DFT results

compound, space group, case, functional, remark, result, measured
CaMnO3, Pnma, -, r2SCAN meta-GGA, -, formation energy -2.62 eV/atom, formation enthalpy -1238 kJ/mol (powder)
Sr2AgCuO4, C2/m, -, r2SCAN+U, -, calculated height of the onset of absorption above the band gap 0.03 eV; birefringence at 589 nm 2.036; refractive index at 589 nm 1.54, -
orthorhombic Ag1 F12 Ni4, "Pnnn, No. 48", -, r2SCAN meta-GGA, the magnetic order is undecided, largest atomic moment 1.57 μB; magnetisation 0.06 T, -
delafossite SmCuO2, -, -, r2SCAN+U, -, density 6.18 g/cm³; energy above competing phases 20 meV/atom, -
tetragonal Ge1 Li4 Pd2 Te1, "P-4m2, No. 115", (0 0 1) surface plane, r2SCAN+rVV10, -, work function 3.94 eV, -
Cs4Cu2BiP, Amm2, -, r2SCAN meta-GGA, -, bulk modulus 16 GPa, -
tetragonal Ba1 Er1 O6 Sr1 Ta1, "I-4, No. 82", spin-restricted, r2SCAN+rVV10, 4f levels left out, calculated band gap 4.31 eV, -
monoclinic As2Se3, P21/c, -, Boltzmann equation in r2SCAN+rVV10, -, "share of the lattice thermal conductivity that is tunnelling between modes at 300 K by the Boltzmann equation in r2SCAN 4.00 %; ratio of the best direction's lattice thermal conductivity to the worst's at 300 K by the Boltzmann equation in r2SCAN 4.79; lattice thermal conductivity in its worst direction at 300 K by the Boltzmann equation in r2SCAN 0.69 W/(m K); mean width of the phonons, as a share of their frequency, at 300 K by the Boltzmann equation in r2SCAN 1.20 %; mean lattice thermal conductivity in r2SCAN with dispersion forces at 300 K 1.9 W/(m K)", As2Se3 (amorphous): thermal conductivity 0.205 W/(m K)
triclinic Cu1 O7 Pt2 Ti1, "P-1, No. 2", -, r2SCAN+U, -, density 8.69 g/cm³, -
monoclinic Cs1 Fe4 K3 O16 Si4, "P21, No. 4", -, r2SCAN+U+rVV10, -, density 3.31 g/cm³; energy above competing phases 2 meV/atom, -
Bi2FeScO6, Pc, -, r2SCAN+U, -, shear modulus 41 GPa; Young's modulus 108 GPa, -
V3Mo7Se18, R-3m, -, HSE06 hybrid DFT, -, calculated least direct gap 1.06 eV, -
tetragonal Tl3 Zr1, "I4/mmm, No. 139", -, r2SCAN+rVV10, -, formation energy 0.00 eV/atom, -
trigonal F6 Li1 Mg1 Y1, "P312, No. 149", -, r2SCAN meta-GGA, -, formation energy -3.94 eV/atom, -
monoclinic Cd1 Mg1 Sb2, "P21/c, No. 14", -, r2SCANh, -, calculated band gap 1.12 eV, -
trigonal Ge1 Te2, "P-3m1, No. 164", (01-12) surface plane, GGA-PBEsol, -, work function 4.61 eV, -
monoclinic N4 Rb2 Re1 Y1, "Pc, No. 7", -, DD-r2SCANH with spin-orbit coupling, -, calculated band gap 3.99 eV, -
monoclinic Dy6 O12 Re1, "P21/c, No. 14", -, r2SCAN meta-GGA, -, density 8.72 g/cm³; energy above competing phases 30 meV/atom, -
monoclinic As1 Ge1 Po3, "P21/m, No. 11", -, r2SCAN meta-GGA, -, bulk modulus 26 GPa, -
LaSc3Te6, C2/m, (010) surface, r2SCAN meta-GGA, -, surface energy 0.35 J/m2, -
Cs3K3Pd2PtC6, C2, -, r2SCAN meta-GGA, -, volume 26.6 Å³/atom, -
monoclinic Ge1 Se1, "C2/m, No. 12", carriers: electrons, HSE06 hybrid DFT, -, "least vertical distance from the electrons' band to the next, near its edge, in HSE06, up to 5 eV 0.49 eV; ratio of the heaviest to the lightest electron mass within the layers in HSE06 5.7; electron mass in the lightest direction within the layers in HSE06 0.13 mₑ", -
Rb2KAg9Au6, Cmmm, -, r2SCAN meta-GGA, -, shear modulus 26 GPa; Young's modulus 69 GPa, -
trigonal Ca1 O9 Sr6 Y2, "P-31m, No. 162", spin-orbit: if heavy, "phonons alone in r2SCAN, at 300 K", -, "phonon-limited resistivity at 300 K 31.03 μΩ cm; mean free path of electrons at 300 K in r2SCAN, with any correction for spin-orbit coupling 8.6 nm", -